First-principles data

Crystal; Space group; lab value; Functional; Volume [Å³ per atom]
monoclinic Hf2GeO6; P21/c; -; r2SCAN meta-GGA; 10.6
monoclinic Ga2Sn2O3; P21/m; -; r2SCAN+rVV10; 15.6
K2Ba(O2)2; I4/mmm; -; r2SCAN meta-GGA; 24.9
trigonal Ge2RuO6; P-31m; -; r2SCAN meta-GGA; 9.7
orthorhombic Zn2S3; Pmn21; -; r2SCAN+rVV10; 20.1
tetragonal Fe2VO4F; I41/amd; -; r2SCAN+U; 13.0
cubic Ti4Mn3Fe; Im-3m; -; r2SCAN meta-GGA; 13.8
cubic Cs3OI; Pm-3m; -; r2SCAN meta-GGA; 40.5
orthorhombic La3MoS6; Pmc21; -; r2SCAN+rVV10; 22.5
orthorhombic CaLuAgTe3; Pnma; -; r2SCAN+rVV10; 28.6
tetragonal ScAlP2; P4/nmm; -; r2SCAN+rVV10; 19.9
trigonal Cu3GaO6; P-3m1; -; r2SCAN meta-GGA; 10.2
MgCr3Te6; P-31m; -; r2SCAN meta-GGA; 25.5
tetragonal LiV2OF7; P-4c2; -; r2SCAN+U+rVV10; 11.9
orthorhombic CoMnSe3; Pmn21; -; r2SCAN+rVV10; 19.4
Zn3SnSe5; Pm; -; r2SCAN+rVV10; 23.7
trigonal Cu6Sn; P-3; -; r2SCAN meta-GGA; 14.6
orthorhombic SrNb2O5; Cmmm; -; r2SCAN meta-GGA; 12.4
In; Cmcm; In (I4/mmm): volume = 26.02 Å³/atom (diffraction); r2SCAN meta-GGA; 26.9
triclinic GeSb2Se5; P-1; -; r2SCAN+rVV10; 27.9
triclinic CoCu2GeAs3; P-1; -; r2SCAN+rVV10; 15.7
orthorhombic CaPtGa2O5; Pmmm; -; r2SCAN meta-GGA; 13.0
orthorhombic BaZrWN4; Pna21; -; r2SCAN meta-GGA; 18.3
orthorhombic LaYCo2Ru2; Imm2; -; DFT (PBEsol); 16.5